First-principles data

crystal & space group & system & measured & method & remark & result \\
\hline
monoclinic WMoS2Te2 & Pm, monoclinic & As_S center (site 4 of 4), As doping level: 25% & - & rVV10 & doubtful: the average over energy may be far from the value at the Fermi level itself, and can even change the other way & electronic density of states near the Fermi level (within about 0.4 eV) 0.353 states/eV per atom \\
cubic wolfram & Pm-3n, cubic & (1 1 1) facet, film 6.9 angstroms in thickness & W (Im-3m): mean surface energy 2.9 J/m² (crystal-vapor) & PET-MAD-S 1.6 (machine-learned potential) & - & surface energy σ 3.86 J/m^2 \\
trigonal In3P2As & P3m1, trigonal & V_As⁰ center, supercell of 24 atoms & - & GGA-PBEsol & - & mean outward relaxation of the nearest neighbours around the defect -0.192 Å; max. displacement of host atoms 0.339 Å \\
alpha-cristobalite silicon(IV) oxide & P4_12_12, tetragonal & (0 0 1) facet, film 6.9 angstroms in thickness & SiO2 (amorphous): electron affinity 0.9 eV (300 K, approximate) & LDA & - & electron affinity (EA) 4.65 eV \\
trigonal Hf2TiS3Se3 & P3m1, trigonal & As_S center (site 3 of 3), As doping level: 16.7% & - & r²SCAN & doubtful & total spin magnetic moment of the cell 0.165 Bohr magnetons; maximum spin magnetic moment on a single atom 0.053 Bohr magnetons \\
rhombohedral indium gallium zinc oxide & R3m, rhombohedral & Si_Ga center, 1/4 substitution & undoped InGaZnO4 (R-3m): band gap 3.5 eV (single crystal) & r²SCAN+rVV10 & - & calculated maximum gap around the Fermi energy 1.783 eV; calculated HOMO-LUMO gap 0.000 eV \\
cubic K3Na & Fm-3m, cubic & - & - & GGA-PBE & - & volume 62.7 Å^3/atom \\
CaF2-type nickel disilicide & - & (1 1 1) facet, film 6.2 angstroms in thickness & - & LDA (VWN) & - & electronic density of states near the Fermi level (within about 0.2 eV) 0.429 states/eV per atom \\
MgGeTiSnO6 & R3 & - & - & r²SCAN & - & orientationally averaged effective hole mass (harmonic average) 2.139 m0; mixing enthalpy with respect to R3 MgGeSn2O6 and R3 MgGeTi2O6 1.783 meV per atom \\
beta-gallium sesquioxide & - & (1 0 0) facet, film 6.0 angstroms in thickness & electron affinity 4 eV (single crystal, (100) face, photoemission spectroscopy) & PW91 & - & electron affinity (EA) 4.84 eV \\
monoclinic ZrSnO4 & P2_1/c, monoclinic & - & - & rigid-ion Morse (force field) & - & B0 255 GPa \\
trigonal WSSe & P-3m1, trigonal & nanosheet, 3L & WSSe (P3m1): optical gap 1.9 eV (film, 1 layer, 0 K, photoluminescence) & HSE06@PBE & - & calculated band gap 1.38 eV \\
rhombohedral Au2In3Sn & R3m, rhombohedral & Bi_Sn center, 1/4 substitution & - & r²SCAN & - & cell length a 4.689 Å; c-axis lattice parameter 23.04 Å; average distance from the impurity site to the 4 nearest atoms 2.943 Å; change in average atomic volume 1.061 % \\
rhombohedral Sc4InN5 & R-3m, rhombohedral & O_N center (site 3 of 3), O doping level: 20% & - & GGA-PBE & - & cell length a 3.219 Å; c-axis lattice parameter 39.24 Å; average distance from the impurity site to the 6 nearest atoms 2.297 Å; change in average atomic volume -0.510 % \\
triclinic InGa2Al3As6 & P1, triclinic & - & - & GGA-PBE & - & electron effective mass m* 0.06 m0 \\
SnPtS2Se2 & P2/m & sheet, 1 layer & - & PBE+D3(BJ) & - & electron affinity (EA) 4.73 eV \\
rhombohedral NaBiAsBr & R3m, rhombohedral & - & - & LDA & - & calculated minimum direct energy gap 0.949 eV \\
WMoS2Se2 & Cm & - & - & GLLB-SC & - & electron effective mass m* 0.59 m0 \\
orthorhombic hafnium titanate & Pmn2_1, orthorhombic & (1 0 0) facet, film 5.8 angstroms in thickness & - & GGA-PBEsol & - & VBM depth below vacuum 7.62 eV \\
orthorhombic HfZr3N4 & Pmmm, orthorhombic & - & - & WC & doubtful: it includes the strain energy of another functional's geometry & enthalpy of formation -1.93 eV/atom \\
tetragonal HfZrTi2O8 & I-4m2, tetragonal & V_Ti⁰ center (site 2 of 2), supercell of 36 atoms & - & GGA-PBEsol & - & mean outward relaxation of the nearest neighbours around the defect 0.202 Å; max. displacement of host atoms 0.304 Å \\
tetragonal NbBi & I4_1md, tetragonal & - & - & GGA-PBE & - & cell length a 3.843 Å; c-axis lattice parameter 12.56 Å; crystal density 10.81 g/cm^3; average nearest-neighbor distance 2.886 Å; average distance d_avg from Nb to the 6 nearest atoms 2.890 Å \\
hexagonal W3MoN4 & P-6m2, hexagonal & C_N center (next to 6 W), 1/12 substitution & - & r²SCAN & - & cell length a 5.741 Å; c-axis lattice parameter 2.869 Å; average distance from the impurity site to the 6 nearest atoms 2.186 Å; change in average atomic volume 0.060 % \\
nickel & - & (1 1 0) facet, film 14.7 angstroms in thickness & Ni (Fm-3m): mean surface energy 2.28 J/m² & GGA-PBEsol & - & surface energy σ 2.73 J/m^2 \\